rev-vdW-DF2 run on 1T-HfSe2 finished: calculated lowest direct band-gap energy E_dir = 1.340 eV; vs observed: smallest direct gap = 2.02 eV (1T, reflectivity)
revTPSS run on CaMg2Bi2, (11-20)-oriented film, thickness of about 10 Å, with substitution of the outermost Bi by As finished: calculated lowest direct band-gap energy E_dir = 0.816 eV
HSE06@PBE run on LiSrSbS3 (space group P21/c, No. 14) finished: calculated lowest direct band-gap energy E_dir = 2.329 eV
HSE06@PBE run on ordered Hf0.5Zr0.5O2 (space group Pmmn, No. 59), (010)-oriented surface, film thickness 5.4 Å finished: calculated lowest direct band-gap energy E_dir = 4.407 eV
DFT-HSE06 run on BAlN2 (space group P3m1, No. 156), (11-20)-oriented surface, film thickness 7.1 Å finished: calculated lowest direct band-gap energy E_dir = 3.580 eV
DFT-PBEsol run on HfO2, (100)-oriented film, thickness of about 10 Å, with substitution of the outermost O by Se finished: calculated lowest direct band-gap energy E_dir = 0.733 eV
DFT-PBEsol run on YScInN3 (space group C2/m, No. 12), (100)-oriented surface, film thickness 14.7 Å finished: calculated lowest direct band-gap energy E_dir = 0.517 eV
DFT-r2SCAN run on 2H-SnS2 (space group P-3m1, No. 164), two-dimensional crystal, N = 3 layers finished: calculated lowest direct band-gap energy E_dir = 1.922 eV; vs observed: bulk SnS2 (CdI2 type, P-3m1): smallest direct gap = 2.88 eV (single crystal, forbidden direct transitions, optical absorption)
HSE06@PBE run on tetragonal BiOCl finished: calculated lowest direct band-gap energy E_dir = 4.109 eV; vs observed: smallest direct gap = 3.5 eV (298 K, optical absorption)
HSE06@PBE run on chloromagnesite (MgCl2), two-dimensional crystal, N = 3 layers finished: calculated lowest direct band-gap energy E_dir = 7.214 eV; vs observed: bulk MgCl2 (R-3m): band gap = 9.2 eV
DFT-PBE run on CsRbSnBr6 (space group F-43m, No. 216), (110)-oriented surface, film thickness 3.9 Å finished: calculated lowest direct band-gap energy E_dir = 1.978 eV
HSE06@PBE run on ordered Cd0.5Zn0.5S (space group R3m, No. 160), (11-20)-oriented surface, film thickness 8.0 Å finished: calculated lowest direct band-gap energy E_dir = 2.934 eV
HSE06@PBE run on GaAlO3 (space group R3c, No. 161), (11-20)-oriented surface, film thickness 9.7 Å finished: calculated lowest direct band-gap energy E_dir = 4.123 eV; vs observed: GaAlO3 (alloy, R-3c): band gap = 6.45 eV (film, XPS energy-loss onset)
DFT-PBEsol run on InAl2Sb3 (space group I-4m2, No. 119), (100)-oriented surface, film thickness 11.1 Å finished: calculated lowest direct band-gap energy E_dir = 0.874 eV
vdW-DF-cx run on Bi2Te3 (space group R-3m, No. 166), two-dimensional crystal, N = 2 layers finished: calculated lowest direct band-gap energy E_dir = 0.574 eV; vs observed: bulk Bi2Te3 (R-3m): smallest direct gap = 0.18 eV
DFT-PBEsol run on Be3CdS3Se (space group R3m, No. 160), (11-20)-oriented surface, film thickness 9.0 Å finished: calculated lowest direct band-gap energy E_dir = 2.032 eV